{"formula": "CaF2", "sg": "Fm-3m", "xc": "r2SCAN", "B_0 [GPa]": 90, "expt.": "bulk modulus 82.71 GPa (single crystal)"}
{"formula": "MgBr2", "sg": "P-3m1", "xc": "PBE", "unit-cell parameter a [Å]": 3.882, "c-axis lattice parameter [Å]": 7.220, "expt.": "a = 3.81, c = 6.26 Å (powder X-ray diffraction)"}